Computed values

Q: What does hybrid DFT (HSE06) give for monoclinic BaAg2SnS2Se2 (C2, No. 5) (+2% biaxial strain in the (001) plane, other dimensions held)?
A: The nearest-neighbor distance averaged over all atoms is 2.584 Å, the shortest Ag nearest-neighbour distance is 2.470 Å and the longest Ag–neighbour distance in the first coordination sphere is 3.147 Å.

Task: estimate the PET-OMat-S (machine-learned potential) result for tetragonal ordered Sr0.25Ca0.75RuP (I4mm, No. 107) (remark: doubtful: the cell and its end members may not have kept one structure).
Answer: excess enthalpy over a mechanical mixture of P4/nmm SrRuP and P4/nmm CaRuP -6.551 meV/atom

Task: estimate the r2SCAN+D3(BJ) result for rock salt AlAs (Fm-3m, No. 225).
Answer: enthalpy of formation -0.28 eV/atom
Experiment gives AlAs (F-43m) a formation enthalpy of -27.8 kcal/mol (298 K).

Task: estimate the DFT-PBEsol result for orthorhombic ordered In0.25Al0.75Sb (Pmm2, No. 25) (+1.6% uniaxial strain along [100]).
Answer: E_strain 1.696 meV/atom and uniaxial normal stress (compression negative) 1.111 GPa

Q: What does B3LYP give for rhombohedral KLi2P (R3m, No. 160)?
A: The theoretical electronic band gap is 1.50 eV.

Q: What does DFT-PBEsol give for orthorhombic LaSbS2F2 (Pmn21, No. 31) (+0.75% biaxial strain in the (001) plane)?
A: The lowest optical phonon frequency at Γ (imaginary shown as negative) is -48.30 1/cm, the direction-averaged optical dielectric constant is 7.074 and the polarization-averaged long-wavelength refractive index is 2.660.

Task: estimate the DFT-PBEsol result for rhombohedral Ta2V3W (R-3m, No. 166).
Answer: bulk modulus B_0 232 GPa

Task: estimate the BEEF-vdW result for orthorhombic HfRu2In (Immm, No. 71).
Answer: atomic volume 17.0 Å3/atom

Q: What does evGW0@PBEsol give for tetragonal RbI2 (I4/mmm, No. 139)?
A: The theoretical electronic band gap is 3.97 eV.

Q: What does DFT (r2SCAN) give for trigonal Cd6Te5Se (P31m, No. 157)?
A: The enthalpy of formation is -0.59 eV/atom.

Q: What does r2SCANh give for monoclinic ZrO2 (C2/m, No. 12)?
A: The theoretical electronic band gap is 5.83 eV.
Experiment gives ZrO2 (phase not stated) a band gap of 5.8 eV (indirect).

Task: estimate the optB86b-vdW result for monoclinic NiCo5 (P2/m, No. 10) (remark: doubtful: it includes the strain energy of another functional's geometry).
Answer: enthalpy of formation 0.02 eV/atom

Task: estimate the DFT-PBEsol result for tetragonal RhPtCu4 (P4/mmm, No. 123).
Answer: (ρλ)_ab 6.364 10⁻¹⁶ Ω m², out-of-plane (c-axis) ρλ product 14.40 10⁻¹⁶ Ω m², ν_H 0.354, isotropic aggregate V_P 4.850 km/s, polycrystalline transverse sound velocity 2.307 km/s and Θ_D (elastic) 333.9 K

Task: estimate the r2SCAN+SOC result for rhombohedral Ti2NbW3N6 (R3, No. 146).
Answer: theoretical electronic band gap 0.00 eV

Q: What does AM05 give for B2 PdCu (Pm-3m)?
A: The theoretical electronic band gap is 0.00 eV.
In experiments on it, the band gap is 0 eV (metallic, no gap).

Q: What does rVV10 give for TaNbNi (Cmmm)?
A: The atomic volume is 16.1 Å3/atom.

Q: What does MACE-MPA-0 (machine-learned potential) give for trigonal AcCuTeO6 (P312, No. 149) (+3.6% shear strain between [11-20] and [0001])?
A: The lowest optical phonon frequency at Γ (imaginary shown as negative) is 81.43 1/cm.

Q: What does MACE-MPA-0 (machine-learned potential) give for AlNbO4 (F-43m)?
A: The bulk modulus B_0 is 81 GPa.

Q: What does DFT (r2SCAN) give for Ag2Li2ZrO4 (C2/m)?
A: The atomic volume is 12.5 Å3/atom.

Q: What does DFT (LDA) give for tetragonal Be2CuGaTe4 (I-42m, No. 121)?
A: The theoretical electronic band gap is 0.71 eV.

Task: estimate the hybrid DFT (HSE06) result for tetragonal Cs2Li4Br5Cl (I-42m, No. 121).
Answer: theoretical minimum direct band gap 5.824 eV

Q: What does r2SCAN+SOC give for cubic FrCdCl3 (Pm-3m, No. 221) (+0.75% shear strain between [110] and [001])?
A: The E_strain is 0.083 meV/atom and the shear stress σ_s is 0.121 GPa.

Task: estimate the DFT-PBEsol result for cubic NiCu3 (Pm-3m, No. 221).
Answer: lowest optical phonon frequency at Γ (imaginary shown as negative) 186.5 1/cm

Q: What does rev-vdW-DF2 give for orthorhombic ordered Sc0.5Al0.5N (Pmc21, No. 26) (remark: doubtful: it relaxed to a cell whose proportions differ from the given one's by over 8%)?
A: The theoretical electronic band gap is 2.95 eV.

Task: estimate the r2SCAN+D3(BJ) result for monoclinic Ga2Se2S (Cm, No. 8).
Answer: unit cell dimension a 19.21 Å, cell length b 3.752 Å, c-axis length 6.153 Å, mass per unit volume 4.934 g/cc, nearest-neighbor distance averaged over all atoms 2.377 Å and interaxial angle β in the conventional cell 90.66 °

Q: What does DFT (r2SCAN) give for orthorhombic Pb4SnS3Se2 (Imm2, No. 44) (-3% biaxial strain in the (100) plane) (remark: without LO-TO splitting)?
A: The highest Γ-point phonon frequency is 220 1/cm.

Task: estimate the DFT (r2SCAN) result for tetragonal Ba4CaBi2O2 (P4/mmm, No. 123).
Answer: electron band mass 0.14 m_0

Task: estimate the HSEsol result for B6P (R-3m) (at 10 GPa) (remark: doubtful: the k-points may have missed a band edge, or a crossing of bands).
Answer: theoretical electronic band gap 3.39 eV
Experimentally, B6P (R-3m) at ambient pressure has a band gap of 3.3 eV (300 K, indirect).

Q: What does DFT (r2SCAN) give for antifluorite Ca2Si (+4.5% uniaxial strain along [001])?
A: The atomic volume is 31.7 Å3/atom.

Task: estimate the DFT-PBEsol result for trigonal MgSnTeO6 (P312, No. 149).
Answer: atomic volume 11.8 Å3/atom

Q: What does DFT (r2SCAN) give for trigonal KSnSb (P3m1, No. 156)?
A: The mass per unit volume is 4.195 g/cc, the nearest-neighbor distance averaged over all atoms is 3.131 Å, the unit cell dimension a is 4.408 Å, the c-axis length is 6.577 Å and the mean distance between the potassium site and the 6 closest atoms is 3.622 Å.

Task: estimate the DFT (r2SCAN) result for cubic Sc3Au (Pm-3n, No. 223).
Answer: density of states within about 0.2 eV of the Fermi energy 1.016 states/eV per atom